HSE gives Y4Pt3Pd [P4/mmm] a ΔH_f of -1.27 eV per atom.
GGA-PBEsol gives orthorhombic Si6TaTiW [Fmm2, #42] a near-Fermi-level density of states (DOS, window half-width ≈ 0.2 eV) of 0.268 states/eV per atom, a modulus of rigidity (Hill average) of 150.1 GPa, a modulus of elasticity (Hill average) of 356.5 GPa, a ν_H of 0.187, a polycrystalline P-wave velocity of 7.104 km s⁻¹ and an isotropic aggregate V_S of 4.406 km s⁻¹.
r²SCAN predicts that monoclinic Be2Cl5Cs [C2, #5] has a V/N of 25.7 Å³/atom.
GGA-PBEsol predicts that rhombohedral Mn3SiV2 [R-3m, #166] has a magnetization M of 0.32 Bohr magnetons per atom.
GGA-PBEsol predicts that monoclinic CdGa2Se2Te2 [C2, #5] has a V/N of 28.4 Å³/atom.
In experiments on Ba3V2O8 (R-3m) at ambient pressure, the volume is 15.79 Å³/atom (diffraction). MACE-MPA-0 (machine-learned potential) gives Ba3V2O8 [R-3m] (at 4 GPa) a V/N of 15.8 Å³/atom.
HSE gives orthorhombic AuCa2Pt [Amm2, #38] a ΔH_f of -0.85 eV per atom.
Experiment gives unstrained ZrO2 (monoclinic, P21/c) a smallest direct gap of 5.3 eV (electron energy loss spectroscopy). TASK predicts that ZrO2 [Pca21] (-1% biaxial strain in the (010) plane) has a calculated direct band gap of 5.213 eV.
LDA predicts that cubic Ag3Pt [Pm-3m, #221] (at 4 GPa) has an average Fermi velocity of 8.037 10⁵ m/s.
GGA-PBEsol gives monoclinic Al2Ga2Sb2SnTe [C2, #5] a ΔH_f of -0.10 eV per atom.
r²SCAN gives triclinic AgLiSc2Se3Te [P1, #1] a theoretical density of 4.136 g/cm^3, an average nearest-neighbor distance of 2.611 Å, a cell parameter a of 6.112 Å, a b-axis length of 6.157 Å, a lattice parameter c of 7.456 Å and a mean distance d_avg of the 4 nearest atoms from the Sc site of 2.624 Å.
GGA-PBEsol predicts that orthorhombic Ba4BiO8Ta [Cmmm, #65] has a V/N of 17.4 Å³/atom.
PBEsol+D3 gives Al2BAs3 [Imm2] (+1% biaxial strain in the (100) plane) a strain energy per atom of 2.476 meV per atom and an average in-plane stress (σ_xx + σ_yy)/2 (tensile > 0) of 2.114 GPa.
CHGNet 0.3.0 (machine-learned potential) predicts that tetragonal Mg3S4Sn [P4/mmm, #123] (remark: without LO-TO splitting) has a top zone-centre optical mode of 275 1/cm.
GGA-PBEsol predicts that monoclinic Br5Cd2Cl [C2, #5] has an average distance from Br to its 2 nearest neighbors of 2.578 Å and an average distance from Cl to its 2 nearest neighbors of 2.481 Å.
MGGAC predicts that monoclinic Cd3Se3TeZn [Cm, #8] has a hole effective mass (harmonic mean over directions) of 0.413 mₑ.
PET-MAD-S 1.6 (machine-learned potential) gives rhombohedral Al5As4Sb [R3m, #160] a lowest optical phonon frequency at Γ (imaginary shown as negative) of 45.63 1/cm.
SevenNet-l3i5 (machine-learned potential) gives CaLa2PtO [P4/mmm] (remark: without LO-TO splitting) a top zone-centre optical mode of 302 1/cm.
As measured, LiO (P63/mmc) has a highest zone-centre phonon of 790 cm⁻¹ (powder, Raman). LDA gives Föppl-structure LiO (remark: without LO-TO splitting) a top zone-centre optical mode of 850 1/cm.
HSE06+D3(BJ) predicts that monoclinic BrFI2 [C2/m, #12] (remark: doubtful) has a hole effective mass (harmonic mean over directions) of 1.351 mₑ.
GGA-PBEsol predicts that trigonal AlInN2 [P3m1, #156] (at 2 GPa) (remark: without LO-TO splitting) has a top zone-centre optical mode of 719 1/cm.
PBEsol+D3(BJ) gives monoclinic Cu2S2SiTe2Zn [C2, #5] a V/N of 20.7 Å³/atom.
MACE-MPA-0+D3(BJ) (machine-learned potential) gives cubic BeS4Zn3 [P-43m, #215] a V/N of 18.0 Å³/atom.
GGA-PBEsol predicts that tetragonal Ag4Se3 [I4_1/amd, #141] has a near-Fermi-level density of states (DOS, window half-width ≈ 0.4 eV) of 0.360 states/eV per atom, a C11 of 52.33 GPa, a C12 of 32.76 GPa, a C13 of 54.41 GPa, a C33 of 103.1 GPa and a C44 of -4.08 GPa.
HSE06+D3 gives ZrAs2O6F2 [P-3m1] (at 6 GPa) (remark: doubtful: two programs disagree under rVV10) a volume change of -20.36 %.
DD-r2SCANH gives monoclinic MgO6V2 [C2/m, #12] (at 8 GPa) a calculated band-gap energy of 4.22 eV.
HISS predicts that δ-Al3Ni2 [P-3m1, #164] (-2% axial strain in the [11-20] direction) has a V/N of 13.2 Å³/atom.
optPBE-vdW predicts that hexagonal HgLaMg2P3 [P6_3/mmc, #194] (+2.4% axial strain in the [11-20] direction) has a strain energy per atom of 3.560 meV per atom and a uniaxial tensile stress (negative in compression) of 2.168 GPa.
r²SCAN predicts that rhombohedral AlBi2O6Sc [R-3, #148] has a m_e* of 0.51 mₑ.
r2SCAN+D3(BJ) gives monoclinic O7Sr2V2 [C2/m, #12] a hole effective mass (harmonic mean over directions) of 2.884 mₑ.
When unstrained O4VY (I41/amd) is measured, the static permittivity is 9.9 (polycrystal, microwave dielectric measurement). r²SCAN gives wakefieldite (O4VY) ((001)-plane biaxial strain: -4.5%) a static ε_r of 11.8.
GGA-PBEsol gives GdPb3 [R-3m] a cell parameter a of 6.797 Å, a lattice parameter c of 8.364 Å, a theoretical density of 11.59 g/cm^3, an average nearest-neighbor distance of 3.399 Å and an average distance from Gd to its 12 nearest neighbors of 3.404 Å.